r2SCAN run on Ag1 As1 Ba1 Se3 [C2/m] finished: r2SCAN gap without SOC = 0.87 eV
r2SCAN run on zinc titanium selenide ZnTi2Se4 [Fd-3m] finished: average QTAIM charge of Zn = 0.84 e, average QTAIM charge of Ti = 1.62 e, average QTAIM charge of Se = -1.02 e
r2SCAN run on Pd2MnAl intermetallic [P4/mmm] finished: Pd–Al nearest-neighbor distance = 2.67 angstrom, Pd–Mn nearest-neighbor distance = 2.67 angstrom
r2SCAN run on TiPdPtZn [I-4m2] finished: average Bader volume of Ti = 9.4 Å^3, average Bader volume of Pd = 16.9 Å^3, average Bader volume of Pt = 20.4 Å^3, average Bader volume of Zn = 11.7 Å^3
r2SCAN run on Ti5MnRu4 intermetallic [P4/mmm] finished: interband ε2 at 3 eV = 28, interband ε2 at 5 eV = 13
r2SCAN+rVV10 run on C20H28Na2O26Zn [C2/m] finished: Zn 3d orbital occupancy per atom = 10, occupied Zn 3d band centre relative to the VBM = -3.18 eV, H 1s orbital occupancy per atom = 0.4, occupied H 1s band centre relative to the VBM = -6.52 eV, C 2p orbital occupancy per atom = 2.4, occupied C 2p band centre relative to the VBM = -4.94 eV
r2SCAN run on Ca2YGa4 intermetallic [Immm] finished: principal EFG component Vzz at the Ca site = 0.51 ×10²¹ V/m², electric field gradient asymmetry η at the calcium nucleus = 0.96, Ca quadrupolar coupling magnitude = 0.499 MHz, highest Ca NQR frequency = 0.096 MHz, principal EFG component Vzz at the Y site = 1.46 ×10²¹ V/m², electric field gradient asymmetry η at the yttrium nucleus = 0.98
r2SCAN run on V4Mo3Cr2 [C2/m] finished: principal EFG component Vzz at the Cr site = -0.15 ×10²¹ V/m², electric field gradient asymmetry η at the chromium nucleus = 0.97, Cr quadrupolar coupling magnitude = 0.532 MHz, highest Cr NQR frequency = 0.305 MHz
r2SCAN+rVV10 run on In3NpBr7 [Cm] finished: saturation magnetization = 0.094 T
r2SCAN run on Rh6Ga5 [Immm] finished: unscreened plasma energy of the conduction electrons = 5.62 eV, smallest eigenvalue of the unscreened plasma frequency tensor = 5.54 eV, first (lowest) plasmon energy = 19.82 eV, plasmonic FOM (−Re ε/Im ε) at 633 nm = 0.02, percentage of solar radiation absorbed by an opaque slab = 43 %, daylight transmittance of a 10 nm film = 30 %
r2SCAN run on lanthanum indium oxide LaInO3 [R-3c] finished: theoretical density = 7.12 g/cc
r2SCAN run on PdCuAu intermetallic [Cmcm] finished: reflectivity (450 nm) = 57 %, reflectivity (550 nm) = 59 %, reflectivity (633 nm) = 62 %, reflectivity (650 nm) = 62 %
r2SCAN run on Sr3LaZn4 [P4/mmm] finished: average Bader volume of Sr = 21.9 Å^3, average Bader volume of La = 26.4 Å^3, average Bader volume of Zn = 33.9 Å^3
r2SCAN+rVV10 run on La1 Rb1 Se1 Te1 [R3m] finished: La–Se nearest-neighbor distance = 3.05 angstrom, La–Te nearest-neighbor distance = 3.23 angstrom, Rb–Se nearest-neighbor distance = 3.51 angstrom
r2SCAN+U run on Ni1 O8 Pb1 Se2 [R-3] finished: Se–O nearest-neighbor distance = 1.65 angstrom, Ni–O nearest-neighbor distance = 2.06 angstrom, Pb–O nearest-neighbor distance = 2.87 angstrom
r2SCAN run on lanthanum copper silicide LaCu2Si2 [I4/mmm] finished: K0 = 113 GPa
r2SCAN run on B1 C4 Cs1 N4 [I4_1/a] finished: hole eff. mass (ab plane) = 12 mₑ, effective mass of holes in the c direction = 21 mₑ
r2SCAN run on Pd1 Se2 Te1 [P2/c] finished: average QTAIM charge of Pd = 0.28 e, average QTAIM charge of Te = 0.16 e, average QTAIM charge of Se = -0.22 e
r2SCAN run on scandium indium silicide Sc5In2Si [I4/mcm] finished: intraband plasma frequency = 2.26 eV, rms Fermi velocity ⟨v_F²⟩^(1/2) = 2.28 ×10⁵ m/s, ρ0λ product = 23.9 ×10⁻¹⁶ Ω m², ħω_p,min = 1.81 eV, ħω_p (max) = 2.97 eV, product of bulk resistivity and mean free path (ρ0λ) along the optimal axis = 14.9 ×10⁻¹⁶ Ω m²
r2SCAN+rVV10 run on C8H22I6N2Pb [P2_1/c] finished: atomic volume = 14.4 Å³/atom; vs experiment: volume 14.68 Å³/atom (173 K, diffraction)
r2SCAN run on LaYIr2Al [Imm2] finished: 5d-projected local density of states at the Fermi level per eV per lanthanum atom = 0.44, 4f-projected local density of states at the Fermi level per eV per lanthanum atom = 0.052, 4d-projected local density of states at the Fermi level per eV per yttrium atom = 0.52, 5d-projected local density of states at the Fermi level per eV per iridium atom = 0.27, 3p-projected local density of states at the Fermi level per eV per aluminum atom = 0.36
r2SCAN run on Ac2 Li6 O7 [P-1] finished: atomic volume = 11.8 Å³/atom
r2SCAN run on VSb2 [I4/mcm] finished: reflectivity (450 nm) = 57 %, reflectivity (550 nm) = 55 %, reflectivity (633 nm) = 54 %, reflectivity (650 nm) = 53 %
r2SCAN run on Sc2Ir3Al intermetallic [Cmmm] finished: energy width ΔE of the hyperbolic window = 0.00 eV, mean imaginary part of the interband dielectric function from 800 to 2500 nm = 54
r2SCAN+U run on Mo17O47 [P1] finished: Mo–O nearest-neighbor distance = 1.72 angstrom
r2SCAN run on ZrTi3C2S2 [P3m1] finished: K0 = 182 GPa
r2SCAN+U run on bismuth nickel scandium oxide BiNiSc2O6 [R3] finished: average Bader volume of Bi = 15.8 Å^3, average Bader volume of Ni = 9.6 Å^3, average Bader volume of Sc = 8.5 Å^3, average Bader volume of O = 13.3 Å^3
HSE06 run on Cl1 H1 Se1 Zr1 [R3m] finished: theoretical Eg = 2.63 eV
r2SCAN run on Y3IrAl3SnSi [P-6] finished: absorption cross section per particle volume (C_abs/V) for a small sphere immersed in water, 400 to 700 nm = 10 μm²/μm³, absorption cross section per particle volume (C_abs/V) for a small sphere immersed in water, 700 to 1350 nm = 3.4 μm²/μm³
r2SCAN run on calcium lanthanum silicide Ca2LaSi6 [P6/mmm] finished: average Bader volume of Ca = 14.1 Å^3, average Bader volume of La = 22.4 Å^3, average Bader volume of Si = 22.9 Å^3
r2SCAN run on Zn6Ga5Al [C2/m] finished: 3d-projected local density of states at the Fermi level per eV per zinc atom = 0.011, 4s-projected local density of states at the Fermi level per eV per gallium atom = 0.091, 4p-projected local density of states at the Fermi level per eV per gallium atom = 0.28, 3p-projected local density of states at the Fermi level per eV per aluminum atom = 0.26
r2SCAN run on Ca4SnS5 [I4] finished: atomic volume = 23.6 Å³/atom